1. lanthanum bismuth oxide (La2BiO2) in I4/mmm, (001) biaxial strain, ε = -1.6%: hybrid DFT (HSE06) (remark: without LO-TO splitting) top optical phonon 460 cm⁻¹
2. C2HgN2S2 in P21/c: rVV10 (remark: without LO-TO splitting) top optical phonon 2109 cm⁻¹ [measured: C2HgN2S2 (C2/m): highest zone-centre phonon = 2112 cm⁻¹ (Raman spectroscopy)]
3. rubidium cadmium indium iodide (RbCdInI6) in P312: DFT (r2SCAN) (remark: without LO-TO splitting) top optical phonon 146 cm⁻¹
4. tetragonal GeP in I4mm: DFT (r2SCAN) (remark: without LO-TO splitting) top optical phonon 335 cm⁻¹ [measured: GeP (C2/m): highest zone-centre phonon = 375 cm⁻¹ (single crystal, polarised Raman)]